Ti3Si2Ge4 (C2) was studied in PET-MAD-S 1.6 (machine-learned potential), where its volume equals 15.2 Å³ per atom.

Experimentally, TeSeO4 (P1) has a volume of 15.14 Å³/atom (diffraction). Within PBEsol, TeSeO₄ (Ima2, No. 46) is found to have a volume of 15.3 Å³ per atom.

Within PBEsol, BaPdAgZn (R3m) is found to have a volume of 23.9 Å³ per atom.

Ge₃C₅ (Cm, No. 8) was studied in LDA, where its volume equals 10.3 Å³ per atom.

Within MACE-MPA-0 (machine-learned potential), NiPt₃Pd₈Tl₄ (I4/mmm, No. 139) is found to have a volume of 17.1 Å³ per atom.

FeCo₅Ni₁₂ (Cmmm, No. 65) was studied in MEAM (force field), where its volume equals 11.0 Å³ per atom.

Within SevenNet-l3i5 (machine-learned potential), Sc₂Ni₂Zn (Immm, No. 71) is found to have a volume of 16.1 Å³ per atom.

Within r2SCAN+D4, Rb₂TeO₂F₄ (I4/m, No. 87) is found to have a volume of 18.6 Å³ per atom.

KRbMnF5 (Pmmm) was studied in CHGNet 0.3.0 (machine-learned potential), where its volume equals 19.3 Å³ per atom.

Sc5Fe (P-1) was studied in BEEF-vdW, where its volume equals 21.4 Å³ per atom.

Within r²SCAN, ZrTi₂Re₈Al (P3m1, No. 156) is found to have a volume of 16.3 Å³ per atom.

PdSnSe₃ (P2₁/m, No. 11) was studied in r2SCAN+D3(BJ)-ATM, where its volume equals 23.2 Å³ per atom.

BaAg2SiS2Te2 (C2) was studied in PET-OMat-S (machine-learned potential), where its volume equals 28.7 Å³ per atom.

Within PBEsol, RhPtGe (F-43m, No. 216) is found to have a volume of 15.7 Å³ per atom.

Within mBEEF, CdHg3S4 (P-43m) is found to have a volume of 26.1 Å³ per atom.

Within r²SCAN, Ti3Ag3S8 (R-3m) is found to have a volume of 20.1 Å³ per atom.

Within PBEsol, Y₂Pd₁₂BiSb (I4/mmm, No. 139) is found to have a volume of 16.5 Å³ per atom.

Within PBEsol, TaZn (P4/nmm, No. 129) is found to have a volume of 16.3 Å³ per atom.

Within PBEsol, Co₄Cu₅ (I4/mmm, No. 139) is found to have a volume of 10.9 Å³ per atom.

Within PBEsol, ZrVAg₂Ga₄ (P4mm, No. 99) is found to have a volume of 16.3 Å³ per atom.

HgGeSb₂ (I-42d, No. 122) was studied in PBEsol, where its volume equals 31.0 Å³ per atom.

Rb₃K₃Cd₆As₄P₂ (C2/m, No. 12) was studied in HSE06, where its volume equals 30.8 Å³ per atom.

Within PET-OMAD-S (machine-learned potential), Ga₃NAsSb (Cm, No. 8) is found to have a volume of 19.7 Å³ per atom.

Pt₂Co₃Cu₃ (C222, No. 21) was studied in PBEsol, where its volume equals 12.1 Å³ per atom.